First-principles data

monolayer MoS2 with an adsorbed Pd_6 cluster, lowest form found, unreacted with the surface by rev-vdW-DF2 (remark: the same calculation in r2SCAN+rVV10 missed its lab check) => energy released per atom when isolated adatoms aggregate into the cluster (positive if exothermic) 0.29 eV, ΔE for detaching one adatom to infinite separation on the surface 0.47 eV, formation energy per atom relative to the bulk metal 1.40 eV, per-atom atomisation energy of the adsorbed cluster into gas-phase atoms, leaving the clean slab 2.63 eV, splitting energy into 4-atom + 2-atom adsorbed clusters 0.78 eV, splitting energy into 3-atom + 3-atom adsorbed clusters 0.77 eV
amorphous mixed oxide of indium, gallium and zinc in the atomic proportions 3:1:1, O atom (neighbours Zn at 2.00 Å (which has 4 O), In at 2.10 Å (5 O), In at 2.16 Å (6 O), In at 2.53 Å (6 O)), defect-free, quenched sample 4, 1 eV broadening, energy scale calibrated to ZnO's measured peak by r2SCAN with half a core hole (remark: such values missed their lab check; a learned potential made the glass) => O K-edge absorption threshold (taken at a cross-section of 0.25 Mb) 531.39 eV, O K-edge absorption centroid position in the 528–548 eV window 538.28 eV, oxygen K-edge absorption peak energy (1st of 3 peaks) 533.7 eV, E_peak (O K-edge XAS, 2nd of 3 peaks) 536.3 eV, energy position of peak 3 of 3 in the O K-edge absorption spectrum 541.8 eV
rutile-structured TiO2 with Ti-site co-substitution of 1 Be and 1 W per 8-f.u. supercell, lowest arrangement found, stress-free, space group P1, the ideal rutile cell's axes a ≤ b by DFT (LDA) (remark: not checked against measurements; the rutile cell is partly reconstructed; undoped rutile TiO2 comes out much too soft; includes local shifts around the defects) => site-averaged Ti polar displacement δa 0.052 angstrom, average polar shift of Ti in the b direction 0.005 angstrom, average polar shift of Ti in the c direction 0.078 angstrom
AlNi(100) (Pm-3m, #221), outer planes as cut: Ni/Al/Ni/Al at depths of 0.0/1.4/2.9/4.3 Å by optB88-vdW//rev-vdW-DF2 (remark: not checked against measurements) => work function Φ 4.96 eV; vs measured: AlNi (CsCl structure (B2), Pm-3m): work function = 4.81 eV ((110) face, photoemission low-energy cutoff)
CHC(C)C adsorbed on Ni(111) by RPBE//rev-vdW-DF2 (remark: the same calculation in rev-vdW-DF2 missed its lab check) => formation energy ΔEf with respect to gaseous CH4 and H2 8.18 eV
o-phase Hf0.5Zr0.5O2 MIM stack with TiN(111) as both electrodes, Zr atom (bonded to 4 O at 2.18 to 2.74 Å, 1 N at 2.19 Å and 1 Al at 3.12 Å; bonded to the added Al; 2.5 Å into the orthorhombic Hf0.5Zr0.5O2 from the electrode's outer plane that the polarization points towards) at Al on Ti's site (in the electrode's outer plane that the polarization points towards) in a stack by r2SCAN ΔSCF (remark: atoms' shifts narrowly missed their lab check; one small model of the interface; includes a wider rearrangement of the stack; atoms move off their sites; the stack's own moments are left out; without the defect, a final state screened by an electron from the metal, up to 1 eV under the poorly screened one; a final state screened by an electron from the metal, up to 1 eV under the poorly screened one) => Zr 3d binding energy shift with respect to the same atom without the defect -0.27 eV
t-Hf0.5Zr0.5O2:Zn (P42/nmc) with 6.25% Zn on the cation sublattice and 3.12% charge-compensating V_O on the O sublattice, stress-free, one quasi-random Hf15Zr15Zn2O62 cell by DFT-PBEsol (remark: not checked against measurements) => calculated bandgap (counting any defect levels) 3.99 eV
substitutional hafnium (Hf_Ga) near the interface in an amorphous Al2O3-on-InGaZnO4 stack, both layers amorphous, 3.8 Å into the amorphous InGaZnO4 from interface 1 by DFT (r2SCAN) (remark: one site in one model; shallow levels aren't counted; includes a wider rearrangement of the stack) => q for E_VBM ≤ EF ≤ E_CBM in a-InGaZnO4 1 e